Computed values

monoclinic ordered Sn0.1Ge0.7Si0.2 (space group Cm, No. 8), neutral antisite Ge on the Si sublattice (next to 3 Ge and 1 Sn), 40-atom cell, chemical potentials of the pure elements by DFT-r2SCAN → defect formation energy -0.13 eV
SnGe7 (space group R3m), Bi substituting for Sn, 1 in 4 by DFT-PBE (remark: doubtful: it includes the strain energy of another functional's geometry) → substitution energy E_sub 0.74 eV
FeB-type HfSi (space group Pnma), (001) surface, 10.4 Å film by DFT-r2SCAN → surface energy γ 2.49 J/m^2
hexagonal gallium selenide (GaSe) (space group P-6m2, No. 187), 2D form, layer count 2 by HSE06@PBE → IP 5.82 eV [experiment: GaSe (P-6m2): ionisation energy 5.4 eV (ultraviolet photoemission in ultrahigh vacuum)]
monoclinic ordered W0.5Mo0.5S2 (space group Cm, No. 8), 2D form, layer count 2 by PBE+D3(BJ) (remark: doubtful) → conduction band minimum below the vacuum level 4.13 eV
rhombohedral ordered Lu3Al0.5Ga0.5O6 (space group R-3, No. 148) by DFT-PBE → theoretical E_gap 4.10 eV
Pd by DFT-PBEsol → DOS within ~0.2 eV of EF 2.121 states/eV per atom, ⟨vF⟩ 2.953 10⁵ m/s
monoclinic C1 Ge2 Sn2(010) surface (space group Cm, No. 8), thickness t = 7.9 Å by DFT-r2SCAN → IP 4.47 eV
trigonal indium gallium aluminum nitride (InGa3Al2N6) (space group P3m1, No. 156) by DFT-PBE → unit-cell edge length a 3.243 Å, c-axis length 15.90 Å
monoclinic ordered Al0.5Ga0.5As(010) surface (space group Cm, No. 8), thickness t = 7.9 Å by PET-MAD-S 1.6+D3(BJ) (machine-learned potential) → surface energy γ 0.84 J/m^2
Cr1 Se5 Ta3 Te3, 2D form by MACE-MPA-0 (machine-learned potential) → mixing enthalpy ΔH_mix with respect to Ta3CrSe8 and Ta3CrTe8 in the same 2D structure 4.550 meV atom⁻¹
Mo3 S4 Se2, neutral antisite S on the Se sublattice (site 2 of 2) in a sheet, 27 atoms/cell by DFT-PBEsol (remark: doubtful) → IP 5.72 eV
monoclinic ordered In0.5Ga0.5P (space group Pm, No. 6), Sn on the P site (site 4 of 6), substitution level 1/12 by PBE+D3 (remark: doubtful: it includes the strain energy of another functional's geometry) → substitution energy E_sub 1.96 eV
Hf3Zr2TiN6 (space group C2/m), (100) surface, 4.7 Å film by DFT-PBE → DOS within ~0.2 eV of EF 0.617 states/eV per atom
HgIn (space group R-3m), Si substituting for In, under +2.4% of biaxial strain in the (0001) plane, 6.25% Si by DFT-PBEsol → unit-cell edge length a 3.683 Å, c-axis length 12.68 Å, mean dopant-site bond length (CN = 6) 2.822 Å, change in cell volume per atom -1.128 %
trigonal cobalt nickel silicide (CoNi2Si6) (space group P-3m1, No. 164) by vdW-DF → DOS within ~0.2 eV of EF 0.177 states/eV per atom
monoclinic Al1 As2 In5 Sb4 (space group Pm, No. 6) by PET-OMAD-S (machine-learned potential) → bulk modulus K 46 GPa
monoclinic Pt3 S1 Se7 Ti1 (space group Pm, No. 6) by r2SCAN+D3(BJ) → unit-cell edge length a 6.246 Å, unit-cell parameter b 3.652 Å, c-axis length 11.25 Å, angle β between the conventional lattice vectors a and c 90.39 °
gamma-MoC, neutral interstitial N atom, 36 atoms/cell by DFT-r2SCAN → DOS within ~0.4 eV of EF 0.208 states/eV per atom
α-PbO, Al on the Pb site, substitution level 1/16 by DFT-r2SCAN → theoretical largest energy gap near the Fermi level 1.843 eV, theoretical energy separation between the highest filled and lowest empty states 0.000 eV [experiment: undoped PbO (tetragonal alpha-PbO, P4/nmm): band gap 1.9 eV (optical measurement)]
orthorhombic titanium nickel silicide (TiNiSi2) (space group Pmmn, No. 59), (001) face, thickness t = 4.8 Å by RPBE → DOS within ~0.2 eV of EF 0.607 states/eV per atom
orthorhombic Mg-Hg compound Mg2Hg (space group Pnma, No. 62), Al on the Hg site, substitution level 1/8 by DFT-PBEsol → substitution energy E_sub 1.00 eV
trigonal Mg1 N2 Si1 (space group P3m1, No. 156) by DFT-PBE → V/N 11.1 Å3/atom
α-Ge3N4, neutral missing Ge atom (site 1 of 2), 28 atoms/cell by DFT-HSE06 → theoretical largest energy gap near the Fermi level 0.698 eV, theoretical energy separation between the highest filled and lowest empty states 0.000 eV, net spin magnetization integrated over the cell 4 μ_B, highest spin magnetic moment among all atomic sites 0.784 μ_B